1. Nb6AsP5 (space group Cm), +1% uniaxial strain along [001]: DFT-PBE strain-induced change in total energy 1.076 meV atom⁻¹, uniaxial stress (tension positive) 2.223 GPa
2. lead zirconium titanium oxide (Pb3Zr2TiO9) (space group Pm, no. 6), biaxial ε_∥ = +1%, (001) plane: DFT-PBEsol volume 14.0 Å³ per atom
3. W2SSe3, sheet: GFN1-xTB (tight binding) effective mass of electrons 0.46 m0
4. tungsten trioxide (space group P4/nmm, no. 129): DFT-PBE calculated lowest direct band-gap energy E_dir 0.569 eV; vs experiment: WO3 (P21/c): smallest direct gap = 3.5 eV (direct optical gap, photoelectrochemical)
5. wurtzite magnesium telluride, biaxial ε_∥ = -1%, (11-20) plane: SCAN strain-induced change in total energy 1.198 meV atom⁻¹, average in-plane stress (σ_xx + σ_yy)/2 (tensile > 0) -0.561 GPa
6. hafnium palladium silicide (HfPdSi) (space group Pnma, no. 62), pressurized to 15 GPa: DFT-PBEsol volume 14.7 Å³ per atom; vs experiment: HfPdSi (Pnma) at ambient pressure: volume = 16.05 Å³/atom (diffraction)
7. gallium(II) sulfide (space group P-6m2, no. 187): PBE+D3(BJ) ρ_calc 3.894 g/cm3, mean distance to the closest neighbouring atom 2.356 Å, a-axis length 3.608 Å, unit-cell edge length c 15.40 Å, mean distance d_avg of the 3 nearest atoms from the S site 2.356 Å; vs experiment: GaS (P63/mmc): density = 3.86 g/cm³ (298 K)
8. Mg4SnSiO8 (space group F-43m), -2.4% biaxial strain in the (001) plane, other dimensions held: DFT-PBEsol mean distance to the closest neighbouring atom 1.850 Å, min. Si–1NN distance 1.683 Å, distance from Si to its farthest first-shell neighbor 1.683 Å
9. HgCdSnSe2S2 (space group C2), on the lattice of HgZnSnSe2S2: HSE06@PBE calculated band-gap energy 1.46 eV
10. lead titanium tin oxide (Pb2TiSnO6) (space group Pmm2, no. 25): DFT-PBEsol volume 13.2 Å³ per atom
11. Ni-Cu-Al compound NiCuAl5 (space group R3m, no. 160): DFT (r2SCAN) DOS within ~0.2 eV of E_F 0.341 states/eV per atom
12. BaMgOTe (space group R3m, no. 160): optB86b-vdW effective mass of electrons 0.23 m0
13. sodium thallium nickel oxide (NaTlNiO2) (space group P2_1/c, no. 14): DFT (r2SCAN) magnetic moment 0.00 μB per atom
14. TaSbS5 (space group Cmcm, no. 63): SevenNet-l3i5 (machine-learned potential) volume 37.7 Å³ per atom
15. SrZrFe4 (space group F-43m): DFT (r2SCAN) N(E_F) 0.968 states/eV per atom, spin polarisation of the electronic states near the Fermi level -73.90 %, maximum spin magnetic moment on a single atom 2.547 Bohr magnetons
16. tin tungsten oxide (SnWO5) (space group Amm2, no. 38): SevenNet-l3i5 (machine-learned potential) volume 14.6 Å³ per atom